## YCuSTe (space group R-3m)
DFT (PBEsol) results
mean electron effective mass: 0.48 electron masses

## Pb$_{2}$TeBr$_{2}$ (space group R-3m)
vdW-DF3-opt2 results
hole mass (harmonic mean over directions): 0.681 m_e
shear modulus (Hill average): 10.99 GPa
Young's modulus (Hill average): 28.20 GPa
elastic constant C11: 44.72 GPa
elastic constant C12: 13.86 GPa

## ZrPd$_{2}$Au (space group I4/mmm)
DFT (LDA) results
lowest optical phonon at the zone centre (negative if imaginary): 127.3 cm⁻¹

## TiPt6Pd (space group P4/mmm), -1% biaxial strain in the (001) plane
DFT (PBEsol) results
density of states within about 0.2 eV of the Fermi level: 0.894 states/eV per atom
energy relative to the unstrained cell: 3.058 meV/atom
mean in-plane stress, positive in tension: -3.457 GPa

## V$_{2}$Al$_{3}$Zn$_{3}$ (space group C222)
DFT (r2SCAN) results
density of states within about 0.4 eV of the Fermi level: 0.382 states/eV per atom
spin polarisation near the Fermi level: -76.47 %
largest spin moment on one atom: 1.610 μB

## InAl$_{4}$N$_{2}$As$_{3}$ (space group R3m)
DFT (PBEsol) results
formation energy: -0.27 eV per atom

## AgCuIn$_{2}$S$_{2}$Te$_{2}$ (space group C2)
hybrid DFT (HSE06) results
formation energy: -0.47 eV per atom

## Sr$_{3}$Sc$_{2}$O$_{5}$S (space group P4/mmm)
r2SCAN+D3(BJ) results
remark: without LO-TO splitting
highest zone-center phonon frequency: 751 cm⁻¹

## CaGaAsO (space group P6$_{3}$mc)
DFT (PBEsol) results
formation energy: -1.64 eV per atom

## HfV3Si2C2 (space group P3m1)
DFT (r2SCAN) results
density of states within about 0.2 eV of the Fermi level: 0.485 states/eV per atom

## CdGa$_{4}$P$_{4}$Se (space group R3m), on the lattice of CdAl4P4Se
M08-HX results
computed smallest direct gap: 4.620 eV

## PtCo3Al4 (space group P4/mmm)
DFT (r2SCAN) results
remark: without LO-TO splitting
highest zone-center phonon frequency: 416 cm⁻¹

## orthorhombic tridymite (SiO2) (space group C2221), +1.6% uniaxial strain along [100]
DFT (PBEsol) results
volume: 15.6 Å³ per atom
experiment: unstrained SiO2 (C2221): volume = 15.08 Å³/atom (diffraction)

## Sr2CdSi (space group Amm2)
DFT (PBEsol) results
bulk modulus: 34 GPa

## γ-InSe (space group R3m), -1.6% uniaxial strain along [11-20]
rev-vdW-DF2 results
volume: 29.7 Å³ per atom

## Mg$_{3}$BN$_{3}$ (space group P4/mmm), -0.8% biaxial strain in the (001) plane
MS0 results
volume: 10.5 Å³ per atom
experiment: unstrained Mg3BN3 (P63/mmc): volume = 12.46 Å³/atom (diffraction)